Relaxed structures from a DFT study of K on Ga's site in Ga2O3 (C2/m)

They can include metastable forms and reference structures, such as a clean host or a free molecule. Learned potentials proposed many of the starting structures, and made any amorphous part.

A periodic cell (Ga31KO48, net moment 2 μB), relaxed in HSE06 with forces of up to 0.11 eV/Å left:
80
Lattice="7.5168 1.5199 -5.6385 -6.1282 7.5993 -0.0024 4.7396 7.5993 5.6432" pbc="T T T"
O 3.411 6.02 -5.297
Ga 5.336 5.973 -4.695
Ga 5.314 2.993 -4.619
O 7.214 3.064 -4.268
O 1.073 7.57 -4.27
Ga 2.078 6.065 -4.017
Ga 2.034 9.114 -4.025
O 4.983 4.497 -3.473
O 4.981 1.506 -3.44
O 4.634 7.135 -3.148
O 2.572 9.108 -2.253
O 2.529 3.055 -2.224
O 2.598 6.112 -2.246
O 8.74 7.563 -2.175
O 2.598 12.147 -2.226
Ga 5.474 4.537 -1.717
Ga -0.718 9.132 -1.653
Ga -0.736 6.078 -1.642
O 6.384 9.102 -1.572
Ga 5.46 7.521 -1.489
Ga 5.472 10.687 -1.492
O 0.313 4.584 -1.393
O 6.486 6.034 -1.353
O 0.272 7.6 -1.399
O 0.331 10.63 -1.393
O 6.448 12.191 -1.345
Ga 2.218 4.564 -1.074
Ga 2.177 7.618 -1.051
Ga 8.373 9.114 -1.086
Ga 2.229 10.622 -1.072
Ga 2.214 1.509 -1.029
Ga 8.382 6.064 -1.027
O 4.143 4.619 -0.414
O -2.075 5.862 -0.408
O 10.246 9.109 -0.359
O -2.063 9.334 -0.418
O 4.116 13.659 -0.361
O 4.087 7.624 -0.306
O 4.099 10.652 -0.309
O -4.327 7.597 0.194
O 2.018 3.099 0.34
O 2.1 6.05 0.298
O 8.169 7.613 0.341
O 2.098 9.171 0.312
O 8.149 10.598 0.332
O 2.044 12.161 0.354
Ga -2.159 10.754 0.906
Ga 3.946 6.128 1.05
Ga 3.935 9.133 1.083
Ga 3.914 12.168 1.073
Ga 3.923 15.186 1.053
O 5.861 9.115 1.303
O -0.299 4.592 1.425
O 5.855 6.111 1.352
K -2.231 7.587 1.374
O 0.047 7.599 1.361
O -0.288 10.623 1.39
O 5.827 12.143 1.38
Ga 0.695 3.055 1.639
Ga 0.689 12.169 1.643
Ga 0.828 6.056 1.669
Ga 6.867 7.612 1.677
Ga 0.814 9.153 1.666
Ga 6.84 10.635 1.66
O 3.597 4.604 2.163
O 3.562 7.622 2.224
O 3.559 10.648 2.214
O 3.565 13.678 2.209
O -2.845 9.569 2.463
O 1.131 12.16 3.409
O 1.234 15.21 3.42
O 1.191 9.146 3.461
Ga -2.087 12.165 3.941
Ga 4.082 7.608 3.992
Ga 4.069 10.661 3.968
O 5.049 9.146 4.191
O -1.094 13.665 4.203
Ga 0.832 10.659 4.577
Ga 0.822 13.696 4.6
O 2.727 10.587 5.261

A periodic cell (Ga31KO48, net moment 2 μB), relaxed in DD-RSH-CAM with forces of up to 0.11 eV/Å left:
80
Lattice="7.5168 1.5199 -5.6385 -6.1282 7.5993 -0.0024 4.7396 7.5993 5.6432" pbc="T T T"
O 3.418 6.021 -5.27
Ga 5.363 5.963 -4.733
Ga 5.319 3 -4.62
O 7.217 3.065 -4.278
O 1.075 7.566 -4.282
Ga 8.212 4.572 -3.99
Ga 2.067 6.059 -4.001
Ga 2.019 9.111 -4.032
O 5.017 1.508 -3.451
O 5.023 4.519 -3.476
O 4.74 7.165 -3.169
O 2.528 9.101 -2.253
O 2.482 3.056 -2.219
O 2.511 6.096 -2.224
O 8.706 7.56 -2.161
O 2.54 12.147 -2.212
Ga 5.481 4.54 -1.713
Ga -0.728 6.07 -1.653
Ga -0.715 9.135 -1.66
Ga 5.487 7.532 -1.453
O 6.389 9.109 -1.536
Ga 5.487 10.686 -1.469
O 0.29 4.57 -1.379
O 0.247 7.601 -1.373
O 0.321 10.63 -1.391
O 6.477 6.036 -1.332
O 6.439 12.195 -1.328
Ga 2.194 4.569 -1.071
Ga 2.16 7.603 -1.057
Ga 8.379 9.117 -1.077
Ga 2.216 10.62 -1.073
Ga 2.2 1.513 -1.029
Ga 8.374 6.055 -1.021
O 4.135 4.62 -0.428
O -2.084 5.843 -0.442
O 10.24 9.113 -0.368
O -2.074 9.354 -0.449
O 4.107 13.657 -0.374
O 4.081 7.618 -0.318
O 4.091 10.65 -0.324
O -4.328 7.598 0.199
O 2.108 6.048 0.32
O 2.104 9.17 0.315
O 2.027 3.102 0.355
O 8.177 7.614 0.356
O 8.156 10.6 0.352
O 2.051 12.163 0.37
Ga -2.145 10.767 0.876
Ga 3.948 6.126 1.044
Ga 3.929 15.184 1.044
Ga 3.935 9.13 1.07
Ga 3.918 12.165 1.063
O 5.858 6.113 1.346
K -2.201 7.59 1.31
O 5.861 9.113 1.298
O -0.282 4.591 1.408
O 0.072 7.603 1.4
O -0.274 10.626 1.37
O 5.828 12.138 1.363
Ga 0.683 12.173 1.644
Ga 0.834 6.052 1.679
Ga 6.861 7.612 1.675
Ga 0.822 9.162 1.671
Ga 6.829 10.634 1.661
O 3.641 4.597 2.159
O 3.596 7.622 2.217
O 3.592 10.643 2.204
O 3.602 13.677 2.198
O -2.763 9.558 2.447
O 1.083 12.16 3.416
O 1.193 15.211 3.422
O 1.157 9.157 3.474
Ga -2.083 12.168 3.944
Ga 4.082 7.608 3.99
Ga 4.067 10.651 3.963
O 5.036 9.141 4.206
O -1.106 13.668 4.214
Ga 0.819 10.665 4.592
Ga 0.808 13.698 4.602
O 2.717 10.584 5.248
